Simulation summary

When tetragonal intermetallic Mn2FeNi4Cd4 (P4/mmm) is calculated with r²SCAN, the magnetic moment per atom is 1.1 μB per atom. We ran r²SCAN on cubic MgPdSe (magnesium palladium selenide) (F-43m) and found that its magnetic moment per atom is 0.0 μB per atom. When the monoclinic O48Pb15TeZr16 (001) surface (Cm) is calculated with r²SCAN (remark: perhaps lowered by a distortion), the surface energy σ is 0.9 J m⁻². When tetragonal CsLiO (cesium lithium oxide) (P4/nmm) is calculated with optB86b-vdW, the calculated density is 4.86 g/cm^3 and the energy relative to competing phases is 17 meV atom⁻¹. We ran r²SCAN on kesterite-type Cu2GeS4Zn and found that its magnetic moment per atom is 0.0 μB per atom. We ran r²SCAN on orthorhombic Mn4Rh3Te4 (manganese rhodium telluride) (Pmm2) and found that its calculated density is 7.33 g/cm^3, its energy relative to competing phases is 184 meV atom⁻¹, its cohesive energy E_c is 3.80 eV/atom and its density of states at the Fermi energy is 0.60 per eV per atom. When Ti3Ge2N4 (P-3m1) is calculated with r²SCAN, the calculated density is 4.78 g/cm^3, the energy relative to competing phases is 299 meV atom⁻¹, the cohesive energy E_c is 5.60 eV/atom and the density of states at the Fermi energy is 0.29 per eV per atom. We ran r²SCAN on the bilayer Ruddlesden–Popper Ir2O7Sr3 (100) surface (C2/c) and found that its valence band maximum below the vacuum level is 2.1 eV. When TaW2Pd (P4/mmm) is calculated with r²SCAN, the bulk modulus is 265 GPa. We ran r²SCAN on monoclinic FeNi3Ge4 (iron nickel germanide) (Pm) and found that its magnetic moment per atom is 0.0 μB per atom. We ran r²SCAN on trigonal CTi2 (R-3m) and found that its calculated density is 4.52 g/cm^3, its energy relative to competing phases is 20 meV atom⁻¹, its cohesive energy E_c is 6.39 eV/atom and its density of states at the Fermi energy is 0.67 per eV per atom. We ran r2SCANh on monoclinic LiTaO2 (lithium tantalum oxide) (Cm) and found that its calculated smallest direct gap is 1.72 eV, its calculated density is 9.34 g/cm^3 and its energy relative to competing phases is 232 meV atom⁻¹. When rhombohedral Mn2Co8Ir10B (manganese cobalt iridium boride) (R-3m) is calculated with r²SCAN, the modulus of rigidity is 126 GPa and the Young's modulus E is 325 GPa. When hexagonal ordered W0.5Mo0.5Te2 (P-6m2) is calculated with r2SCAN+rVV10, the bulk modulus is 40 GPa. When the monoclinic ordered Y5GaTe0.5S3.5 (010) surface (Pm) is calculated with r²SCAN (remark: on the Y5GaS4 side of (010), with the saddle 0.25 eV below the gas), the r2SCAN E_act for surface dissociation of NH3 (gas-phase initial state) is 0.00 eV. When orthorhombic In16S16Se7Sn (Cmm2) is calculated with HSEsol, the calculated energy band gap is 1.9 eV. When the (201) surface of tetragonal Mo2RuB2 (molybdenum ruthenium boride) (P4/mbm) is calculated with r²SCAN, the vacuum work function is 4.7 eV. We ran r²SCAN on the (101) surface of orthorhombic MnRhGe (manganese rhodium germanide) (Pnma) and found that its surface energy σ is 1.4 J m⁻². We ran r2SCAN with independent particles and HSE06's gap, at long wavelengths on Sr2PtO4 (Pbca) (gap: HSE06, wavelength: 589, thickness: 500) and found that its independent-particle refractive index in the long-wavelength limit is 2.38 and its Δn(ω→0) in the IPA is 0.238. When orthorhombic Sc2TiO5 (scandium titanium oxide) (Cmcm) is calculated with HSE06, the magnetic moment per atom is 0.0 μB per atom. When orthorhombic Al18AsN17 (Fmm2) is calculated with HSE06, the calculated E_g (with SOC) is 2.17 eV. When rhombohedral Sr2IrSi (strontium iridium silicide) (R3m) is calculated with r2SCAN+rVV10, the enthalpy of formation is -0.6 eV/atom. We ran HSE06+D3 on trigonal AlS2ScTe (P-3m1) and found that its atomic volume is 24 A^3/atom. When monoclinic CaS5Si2 (C2/m) is calculated with r²SCAN, the enthalpy of formation is -1.1 eV/atom. We ran r2SCAN+rVV10 on Mg2RhGa (Fm-3m) and found that its bulk modulus is 95 GPa. When tetragonal AsCaGaO4Sr2Zn (P4/nmm) is calculated with r²SCAN, the calculated density is 5.24 g/cm^3, the energy relative to competing phases is 56 meV atom⁻¹ and the cohesive energy E_c is 4.67 eV/atom. We ran the study of a defect (r2SCAN, against HSE06's band edges, with one trapped carrier's self-interaction removed) on an As atom occupying a Se lattice site (As(Se)) in cubic ordered ZnSe0.75S0.25 (P-43m) and found that its E_f(defect) at E_F = (E_V + E_C)/2 for the most favorable chemical potentials is 0.55 eV. When Ti2Nb3O7(PO4)3 (P2/c) is calculated with HSE06, the calculated smallest direct gap is 4.14 eV. We ran r²SCAN on B2 IrLu and found that its spin polarization P of the electric current (P < 0 for minority spin) is 0.00 %, its minimum plasma energy ħω_p over all directions is 3.94 eV, its ω_p (maximum over directions) is 3.94 eV, its resistivity–mean free path product is 19.9 10⁻¹⁶ Ω m², its ρλ figure of merit along the optimum axis is 19.9 10⁻¹⁶ Ω m² and its worst-axis ρλ product is 19.9 10⁻¹⁶ Ω m². We ran HSE06 on N-Nb2O5 (C2/m) and found that its atomic volume is 14 A^3/atom. When Nb2O5 (C2/c) is measured, the volume is 11.91 Å³/atom (diffraction). When the (01-13) surface of trigonal Ca2SnTe3 (calcium tin telluride) (P-3m1) is calculated with r2SCAN+rVV10, the surface energy σ is 0.4 J m⁻². When Si9O17Te (P21) is calculated with r²SCAN, the modulus of rigidity is 38 GPa and the Young's modulus E is 67 GPa.